{"formula": "Sc3AlO6", "sg": "R-3", "xc": "r2SCAN, from the elastic constants", "longitudinal elastic wave velocity of the polycrystalline aggregate [km s⁻¹]": 9.07, "shear-wave speed in the polycrystal [km s⁻¹]": 4.94, "Debye characteristic temperature from elastic data [K]": 734}
{"formula": "K2HgO2 (110)", "sg": "No. 139", "xc": "DD-RSH-CAM, as a correction to r2SCAN+rVV10", "depth of the valence band maximum below the vacuum level from DD-RSH-CAM [eV]": 6.35, "DD-RSH-CAM electron affinity [eV]": 1.03}
{"formula": "Tl2S", "sg": "R3", "xc": "a fit to the RPA's screening (on r2SCAN's bands)", "inverse screening radius [Å⁻¹]": 1.16}
{"formula": "CdSbP (001)", "sg": "No. 5", "xc": "HSE06, as a correction to r2SCAN+rVV10", "E_vac − E_VBM (HSE06) [eV]": 4.22, "depth of the HSE06 conduction band edge below the vacuum level at the most stable surface [eV]": 3.54}
{"formula": "Ni5Rh3", "sg": "No. 65", "xc": "r2SCAN", "elastic shear modulus [GPa]": 104, "elastic modulus (E) [GPa]": 270}
{"formula": "zinc-blende ZnSe", "case": "interstitial Ag", "xc": "the study of a defect (r2SCAN, against HSE06's band edges)", "ΔHf of the defect at EF = E_VBM + Eg/2 in its most favorable growth limit [eV]": 1.63, "energy to form the interstitial from its elemental reservoir at a mid-gap Fermi level [eV]": 1.63}
{"formula": "Hf2NiGe2", "sg": "No. 12", "xc": "r2SCAN", "magnetic moment [μ_B/atom]": 0.00}
{"formula": "Zr5Sn3P (11-20)", "sg": "No. 193", "xc": "r2SCAN", "vacuum work function [eV]": 4.17}
{"formula": "InAlP2", "sg": "No. 115", "xc": "r2SCAN", "calculated density [g/cc]": 3.68, "E_compound − E_competing phases [meV atom⁻¹]": 14, "cohesive energy of the solid [eV per atom]": 3.74}
{"formula": "CdZn2Se2S", "sg": "No. 36", "xc": "HSE06", "calculated band gap Eg [eV]": 2.37}
{"formula": "AgIn5Te8", "sg": "No. 111", "xc": "r2SCAN+rVV10", "hydrogenic donor ionization energy ED [meV]": 9.6, "donor Bohr radius [Å]": 59.6, "ε_static (point-charge screening)": 12.5}
{"formula": "SrYCuTe3", "sg": "No. 62", "xc": "r2SCAN+rVV10", "magnetic moment [μ_B/atom]": 0.00}
{"formula": "rock-salt CrC", "xc": "PBEsol", "calculated band gap Eg [eV]": 0.00}
{"formula": "BaSrO2", "sg": "No. 166", "xc": "evGW0 from r2SCAN", "evGW0 direct band gap [eV]": 4.87}
{"formula": "Li3Mg5PbBi3 (13-41)", "sg": "No. 160", "xc": "r2SCAN", "surface energy [J m-2]": 0.48}
{"formula": "La2Cu9In3", "sg": "No. 58", "xc": "r2SCAN", "magnetic moment [μ_B/atom]": 0.00}
{"formula": "Cu2ZnSiSe3S", "sg": "No. 8", "xc": "HSE06+D3", "formation energy from the elements [eV per atom]": -0.55}
{"formula": "kesterite Cu2ZnGeSe4", "case": "no spin", "xc": "r2SCANh", "cell volume per atom [Å³ per atom]": 21.7, "measured": "Cu2ZnGeSe4 (I-42m): volume = 21.73 Å³/atom (diffraction)"}
{"formula": "monoclinic ZrO2", "sg": "No. 14", "xc": "r2SCAN", "formation energy from the elements [eV per atom]": -3.74, "measured": "formation enthalpy = -258.2 kcal/mol (baddeleyite)"}
{"formula": "W4Re", "sg": "Fmmm", "case": "(115) surface", "xc": "r2SCAN", "vacuum work function [eV]": 4.92}
{"formula": "Mg2ZnO3", "sg": "No. 164", "xc": "HSE06", "remark": "or more", "minimum vertical separation between the two lowest conduction bands near the CBM (HSE06) [eV]": 3}
{"formula": "Zn2NCl", "sg": "No. 33", "xc": "r2SCAN+rVV10", "elastic shear modulus [GPa]": 27, "elastic modulus (E) [GPa]": 69}
{"formula": "ZnAu2AlF7", "sg": "No. 74", "xc": "r2SCAN", "magnetic moment [μ_B/atom]": 0.00}
{"formula": "TaIn31Sn16S16", "sg": "No. 1", "xc": "r2SCAN+rVV10", "calculated band gap Eg [eV]": 0.07}